Computed values

r2SCAN+U run on rhombohedral CrAlO₃ (space group R3̄) finished: highest magnetic moment on any atom = 2.41 Bohr magnetons, magnetisation μ_0M = 0.00 T, energy of the lowest non-ferromagnetic order relative to the ferromagnetic state = -76 meV per magnetic atom
r²SCAN run on tetragonal MnNdSiF (space group P4/nmm) (remark: 4f moments left out) finished: highest magnetic moment on any atom = 3.54 Bohr magnetons, magnetisation μ_0M = 0.00 T, absolute spin polarisation at the Fermi level = 0.0 %, energy of the lowest non-ferromagnetic order relative to the ferromagnetic state = -171 meV per magnetic atom
r²SCAN run on CsFe2PTe (space group I4mm) finished: highest magnetic moment on any atom = 2.91 Bohr magnetons, magnetisation μ_0M = 0.00 T, energy of the lowest non-ferromagnetic order relative to the ferromagnetic state = -273.4 meV per magnetic atom
r²SCAN run on monoclinic Sr-122 (space group P2/c) finished: highest magnetic moment on any atom = 3.10 Bohr magnetons, magnetisation μ_0M = 0.00 T, absolute spin polarisation at the Fermi level = 0.0 %, energy of the lowest non-ferromagnetic order relative to the ferromagnetic state = -148 meV per magnetic atom [measured: SrFe2As2 (orthorhombic (low temperature), Fmmm): ordered moment = 0.94 μB (single crystal, for Fe, neutron diffraction)]